Calculated properties

Task: estimate the r²SCAN+rVV10 result for orthorhombic perovskite HgKF₃.
Answer: shear modulus μ 12 GPa and Young's modulus E 33 GPa

Task: estimate the r²SCAN result for Ga₅CoSc (#123).
Answer: shear modulus μ 59.8 GPa and Young's modulus E 151 GPa

Q: What does r²SCAN+rVV10 give for Sr₂GeAs₂ (#14)?
A: The shear modulus μ is 29 GPa and the Young's modulus E is 71 GPa.

Q: What does r²SCAN give for NiCr₄B₄H (#44)?
A: The shear modulus μ is 166 GPa and the Young's modulus E is 405 GPa.

Q: What does r²SCAN give for PtNbSi (#62)?
A: The shear modulus μ is 90.1 GPa and the Young's modulus E is 239 GPa.

Task: estimate the r²SCAN result for Bi₃Au₂Pd (#63).
Answer: shear modulus μ 15 GPa and Young's modulus E 43 GPa

Task: estimate the r²SCAN result for Sn₂Au₂Ag (#164) (no spin).
Answer: shear modulus μ 15 GPa and Young's modulus E 41 GPa

Task: estimate the r²SCAN result for Ni₂ScSi₃ (#139).
Answer: shear modulus μ 83 GPa and Young's modulus E 211 GPa

Task: estimate the r²SCAN result for hexagonal rhenium diboride (#194).
Answer: shear modulus μ 291.2 GPa and Young's modulus E 686 GPa
Measurements on it find a shear modulus of 276 GPa (polycrystal, 300 K, resonant ultrasound spectroscopy) and a Young's modulus of 712 GPa.

Q: What does r²SCAN give for InTlSr₂ (#225) (no spin)?
A: The shear modulus μ is 21 GPa and the Young's modulus E is 52 GPa.

Task: estimate the r²SCAN+rVV10 result for TiPO₃F₃ (#2) (no spin).
Answer: shear modulus μ 19.1 GPa and Young's modulus E 48.8 GPa

Task: estimate the r²SCAN result for BaAs2O6 (P-31m).
Answer: shear modulus μ 59 GPa and Young's modulus E 151 GPa

Task: estimate the r²SCAN result for thallium cadmium chloride (#62).
Answer: shear modulus μ 10 GPa and Young's modulus E 28 GPa

Task: estimate the r²SCAN+rVV10 result for FeAgCsTe₂ (#119).
Answer: shear modulus μ 11 GPa and Young's modulus E 30 GPa

Q: What does PBE give for cubic dysprosium dihydride?
A: The shear modulus μ is 53 GPa and the Young's modulus E is 131 GPa.

Q: What does PBE give for Be₄MgBN₂ (#166)?
A: The shear modulus μ is 116 GPa and the Young's modulus E is 282 GPa.

Q: What does r²SCAN give for BaMg2Sb2 (P-3m1)?
A: The shear modulus μ is 27 GPa and the Young's modulus E is 67 GPa.

Q: What does r²SCAN give for Rb₂PbC₂O₆ (#166)?
A: The shear modulus μ is 16 GPa and the Young's modulus E is 43 GPa.

Q: What does r²SCAN+rVV10 give for UAg₂Cl₆ (#147)?
A: The shear modulus μ is 11 GPa and the Young's modulus E is 32 GPa.

Task: estimate the r²SCAN result for Ni4As5Se3 (R3).
Answer: shear modulus μ 67 GPa and Young's modulus E 168 GPa

Task: estimate the PBE result for Ir₂Tm (#227).
Answer: shear modulus μ 92.6 GPa and Young's modulus E 242 GPa

Task: estimate the r²SCAN result for Cu₄CaSrO₄ (#119) (no spin).
Answer: shear modulus μ 30 GPa and Young's modulus E 81 GPa

Q: What does r²SCAN give for Sn₂Cd₃AgLa₃ (#189)?
A: The shear modulus μ is 33 GPa and the Young's modulus E is 83 GPa.

Q: What does r²SCAN give for ThLu₂S₄ (#10)?
A: The shear modulus μ is 44 GPa and the Young's modulus E is 111 GPa.

Task: estimate the r²SCAN result for YInTe2 (R-3m).
Answer: shear modulus μ 21 GPa and Young's modulus E 51 GPa

Q: What does PBE give for L10 VIr (P4/mmm)?
A: The shear modulus μ is 125.3 GPa and the Young's modulus E is 326 GPa.

Q: What does PBE give for Zn3Be2O5 (P21)?
A: The shear modulus μ is 71 GPa and the Young's modulus E is 185 GPa.

Task: estimate the r²SCAN result for TcPt3 (Pm-3m).
Answer: shear modulus μ 89 GPa and Young's modulus E 239 GPa

Q: What does r²SCAN give for Ga₅CoCa (#123)?
A: The shear modulus μ is 54 GPa and the Young's modulus E is 132 GPa.

Q: What does r²SCAN give for Li₅NBr₂ (#71)?
A: The shear modulus μ is 18 GPa and the Young's modulus E is 45 GPa.

Q: What does r²SCAN give for W₄VC₄N (#156)?
A: The shear modulus μ is 278 GPa and the Young's modulus E is 674 GPa.

Task: estimate the r²SCAN result for NiY (#63).
Answer: shear modulus μ 21 GPa and Young's modulus E 59 GPa